Calculated properties

HSE06 predicts that tetragonal CuIn3As2S2 [P-4m2] (at the lattice parameters of CuIn3P2S2) has a lowest optical phonon at the zone centre (negative if imaginary) of 41.91 cm⁻¹.

r²SCAN gives C11b Ti2Pd (ε_[100] = -1.5%, uniaxial) (remark: without LO-TO splitting) a top optical phonon of 320 cm-1.

HSE06 gives tetragonal TiCo3Ga4 [P4/mmm] (at the lattice parameters of MnCo3Ga4) (remark: doubtful: a control may not isolate what it is meant to, or may not be quite as described) a density of states within about 0.2 eV of the Fermi level of 0.315 states/eV per atom.

PBEsol predicts that InGa3S2Se4 [Cm] has a mean electron mass of 0.21 m_e.

r²SCAN gives rhombohedral Cr3N2 [R-3m] (at the lattice parameters of Mo3N2) (remark: without LO-TO splitting) a top optical phonon of 470 cm-1.

r²SCAN predicts that ZrTiTa2Si2 [I4mm] has a density of states within about 0.4 eV of the Fermi level of 0.513 states/eV per atom and a highest zone-centre vibration of the computed cell of 392.9 cm⁻¹.

PET-OMat-S (machine-learned potential) predicts that WC-type tantalum carbide [P-6m2] has a volume of 12 Å³/atom. Experiment gives TaC (Fm-3m) a volume of 11.04 Å³/atom (diffraction).

HLE16 gives trigonal ordered CdS0.75Te0.25 [P3m1] a hole mass (harmonic mean over directions) of 0.489 m_e.

LDA gives Sr2RuGaN [P4/mmm] a density of states within about 0.2 eV of the Fermi level of 0.395 states/eV per atom.

AM05 predicts that orthorhombic Ga2AlNP2 [Imm2] has a hole mass (harmonic mean over directions) of 0.205 m_e.

PBEsol predicts that rhombohedral CaZrN2 [R-3m] has a volume of 13 Å³/atom.

GAM gives tetragonal ScCuSe2 [P-42_1m] (remark: without LO-TO splitting) a top optical phonon of 213 cm-1.

r²SCAN predicts that orthorhombic Zr3Ga5 [Pmmm] (at the lattice parameters of Ti3Ga5) has a mean distance to the nearest neighbour of 2.707 Å and a mean distance from the Zr site to its 12 nearest neighbours of 2.811 Å.

r²SCAN predicts that Ni3In2Ge [P6/mmm] (-0.8% biaxial strain in the (11-20) plane) has a density of states within about 0.2 eV of the Fermi level of 0.538 states/eV per atom, an energy relative to the unstrained cell of 1.300 meV/atom and a mean in-plane stress, positive in tension of -1.584 GPa.

HSE06 gives Sr4SeTe3 [Cmmm] (on the lattice of Ba4SeTe3) a mean distance to the nearest neighbour of 3.440 Å and a mean distance from the Sr site to its 6 nearest neighbours of 3.473 Å.

HSE06 predicts that Ta2ZrSi2C5 [P3m1] has a calculated band gap of 0.0 eV.